According to DFT (PBEsol), Nb4ZrC2N3 (R3m) (-1.6% (0001) biaxial strain) has a lattice parameter a of 3.093 angstrom, a unit cell dimension c of 39.16 angstrom, a mass density of 8.124 g/cm3, a mean nearest-neighbor separation of 2.189 angstrom, a shortest Nb–neighbor distance in the first coordination shell of 2.164 angstrom and a maximum first-shell bond length around niobium of 2.238 angstrom. At the DFT (PBE) level, Ti6CN5 (C2/m) (+3% (001) biaxial strain) shows a lattice parameter a of 9.818 angstrom, a unit-cell parameter b of 4.384 angstrom, a unit cell dimension c of 5.961 angstrom, a mass density of 5.060 g/cm3, a mean nearest-neighbor separation of 2.115 angstrom and a shortest N–neighbor distance in the first coordination shell of 2.116 angstrom. According to DFT (PBE), Mg3B2O6 (Pnnm) has a lattice parameter a of 4.537 angstrom, a unit-cell parameter b of 5.448 angstrom, a unit cell dimension c of 8.496 angstrom, a mass density of 3.013 g/cm3 and a mean nearest-neighbor separation of 1.579 angstrom. When it is measured, a = 4.497, b = 5.398, c = 8.416 Å (diffraction, on the paper's own axes) and the density is 3.04 g/cm³ (kotoite). At the PBE+D3(BJ) level, Mo4Se3Te5 (Pm) (+2% biaxial strain in the (001) plane) shows a lattice parameter a of 6.346 angstrom, a unit-cell parameter b of 3.441 angstrom, a unit cell dimension c of 12.83 angstrom, a mass density of 7.508 g/cm3, a mean nearest-neighbor separation of 2.630 angstrom and a shortest Te–neighbor distance in the first coordination shell of 2.694 angstrom. According to PBE+U, MnGdCsSe3 (Cmcm) has a lattice parameter a of 4.254 angstrom, a unit-cell parameter b of 16.21 angstrom and a unit cell dimension c of 11.21 angstrom. Measurements on it find a = 4.236, b = 15.761, c = 11.138 Å (153 K, diffraction, on the paper's own axes). According to DFT (PBEsol), NbTaSc2O8 (P2) ([100] axis strained uniaxially by -2.4%) has a lattice parameter a of 4.692 angstrom, a unit-cell parameter b of 5.740 angstrom, a unit cell dimension c of 5.132 angstrom, a mass density of 5.909 g/cm3, a mean nearest-neighbor separation of 1.946 angstrom and a shortest Ta–neighbor distance in the first coordination shell of 1.898 angstrom. According to DFT (r2SCAN), Cs2FCl (R-3m) (+1.2% (0001) biaxial strain) has a lattice parameter a of 4.592 angstrom, a unit cell dimension c of 22.61 angstrom, a mass density of 3.862 g/cm3, a mean nearest-neighbor separation of 3.174 angstrom, a shortest Cl–neighbor distance in the first coordination shell of 3.439 angstrom and a maximum first-shell bond length around chlorine of 3.439 angstrom. According to PBE+D3(BJ), MoTaSe4 (P-6m2) has a lattice parameter a of 3.352 angstrom, a unit cell dimension c of 12.66 angstrom, a mass density of 7.990 g/cm3, a mean nearest-neighbor separation of 2.560 angstrom, a shortest Se–neighbor distance in the first coordination shell of 2.541 angstrom and a maximum first-shell bond length around selenium of 2.580 angstrom. At the PBE+D3(BJ) level, MoW3Se6Te2 (Pm) (-2.4% (001) biaxial strain) shows a lattice parameter a of 5.627 angstrom, a unit-cell parameter b of 3.253 angstrom, a unit cell dimension c of 13.25 angstrom, a mass density of 9.422 g/cm3, a mean nearest-neighbor separation of 2.552 angstrom and a shortest Se–neighbor distance in the first coordination shell of 2.518 angstrom. At the DFT (PBE) level, a 2D sheet of germanium monosulfide shows a lattice parameter a of 3.653 angstrom, a mean nearest-neighbor separation of 2.422 angstrom, a vertical distance between the top and bottom atoms of 2.551 angstrom, a shortest S–neighbor distance in the first coordination shell of 2.422 angstrom and a maximum first-shell bond length around sulfur of 2.465 angstrom. At the DFT (PBEsol) level, GeSi3 (Imm2) (+1.5% (010) biaxial strain) shows a lattice parameter a of 3.932 angstrom, a unit-cell parameter b of 12.72 angstrom, a unit cell dimension c of 6.801 angstrom, a mass density of 3.063 g/cm3, a mean nearest-neighbor separation of 2.383 angstrom and a shortest Ge–neighbor distance in the first coordination shell of 2.412 angstrom. At the DFT (PBEsol) level, ZrVN2 (P-3m1) (-3% biaxial strain in the (0001) plane) shows a lattice parameter a of 2.848 angstrom, a unit cell dimension c of 5.619 angstrom, a mass density of 7.158 g/cm3, a mean nearest-neighbor separation of 2.108 angstrom, a shortest V–neighbor distance in the first coordination shell of 2.048 angstrom and a maximum first-shell bond length around vanadium of 2.048 angstrom. According to DFT (r2SCAN), Al3As2Sb (I-4m2) (I-4m2 order) has a lattice parameter a of 4.134 angstrom, a unit cell dimension c of 17.53 angstrom, a mass density of 3.908 g/cm3 and a mean nearest-neighbor separation of 2.509 angstrom. According to DFT (PBEsol), SnSi3O8 (C2/m) (-3% uniaxial strain along [010]) has a lattice parameter a of 8.659 angstrom, a unit-cell parameter b of 5.511 angstrom, a unit cell dimension c of 4.403 angstrom, a mass density of 5.233 g/cm3, a mean nearest-neighbor separation of 1.784 angstrom and a shortest Si–neighbor distance in the first coordination shell of 1.746 angstrom. At the DFT (PBEsol) level, Ge3Si (Pmn21) ([001] axis strained uniaxially by +0.75%) shows a lattice parameter a of 3.953 angstrom, a unit-cell parameter b of 6.521 angstrom, a unit cell dimension c of 6.905 angstrom, a mass density of 4.590 g/cm3, a mean nearest-neighbor separation of 2.411 angstrom and a shortest Ge–neighbor distance in the first coordination shell of 2.406 angstrom. At the DFT (PBEsol) level, SiC2O6 (C222) shows a lattice parameter a of 4.365 angstrom, a unit-cell parameter b of 8.135 angstrom, a unit cell dimension c of 5.000 angstrom, a mass density of 2.770 g/cm3 and a mean nearest-neighbor separation of 1.400 angstrom. At the DFT (LDA) level, B2 GdAg shows a lattice parameter a of 3.569 angstrom, a mass density of 9.685 g/cm3 and a mean nearest-neighbor separation of 3.091 angstrom. When it is measured, a = 3.65 Å (CsCl type, 298 K). At the DFT (PBEsol) level, Ir3LaGeSi (P6/mmm) shows a lattice parameter a of 5.603 angstrom, a unit cell dimension c of 7.503 angstrom, a mass density of 13.29 g/cm3, a mean nearest-neighbor separation of 2.579 angstrom, a shortest La–neighbor distance in the first coordination shell of 3.235 angstrom and a maximum first-shell bond length around lanthanum of 3.752 angstrom. According to DFT (PBE), rutile germanium dioxide (P42/mnm) has a lattice parameter a of 4.467 angstrom, a unit cell dimension c of 2.894 angstrom, a mass density of 6.017 g/cm3, a mean nearest-neighbor separation of 1.892 angstrom, a shortest Ge–neighbor distance in the first coordination shell of 1.892 angstrom and a maximum first-shell bond length around germanium of 1.940 angstrom. Measurements on it find a = 4.404, c = 2.858 Å (tetragonal) and a density of 6.24 g/cm³ (tetragonal). At the DFT (PBE) level, ZrPbS3 (Pnma) shows a lattice parameter a of 9.330 angstrom, a unit-cell parameter b of 3.817 angstrom, a unit cell dimension c of 14.08 angstrom, a mass density of 5.227 g/cm3, a mean nearest-neighbor separation of 2.593 angstrom and a shortest S–neighbor distance in the first coordination shell of 2.530 angstrom. Measurements on ZrPbS3 (Pnma) find a = 9.013, b = 3.766, c = 13.924 Å (diffraction, on the paper's own axes). According to DFT (PBEsol), Zr3TiO8 (C222) has a lattice parameter a of 5.568 angstrom, a unit-cell parameter b of 10.43 angstrom, a unit cell dimension c of 5.577 angstrom, a mass density of 4.610 g/cm3, a mean nearest-neighbor separation of 2.008 angstrom and a shortest Ti–neighbor distance in the first coordination shell of 1.956 angstrom. At the DFT (LDA) level, chromium antimonide (P63/mmc) (7.5 GPa) shows a lattice parameter a of 3.813 angstrom, a unit cell dimension c of 5.529 angstrom, a mass density of 8.291 g/cm3 and a mean nearest-neighbor separation of 2.599 angstrom. In the lab, CrSb (P63/mmc) at ambient pressure shows a density of 7.11 g/cm³. In the lab, CrSb (hexagonal NiAs-type, P63/mmc) at ambient pressure shows a = 4.12, c = 5.44 Å (single crystal, X-ray diffraction). According to DFT (PBE), NiCdAg3Se4 (P-43m) (spin-paired calculation) has a lattice parameter a of 6.104 angstrom, a mass density of 5.918 g/cm3 and a mean nearest-neighbor separation of 2.560 angstrom. According to DFT (LDA), AlIn3O6 (R3) (-1.6% (0001) biaxial strain) has a lattice parameter a of 5.209 angstrom, a unit cell dimension c of 14.15 angstrom, a mass density of 7.003 g/cm3, a mean nearest-neighbor separation of 1.965 angstrom, a shortest In–neighbor distance in the first coordination shell of 2.073 angstrom and a maximum first-shell bond length around indium of 2.249 angstrom.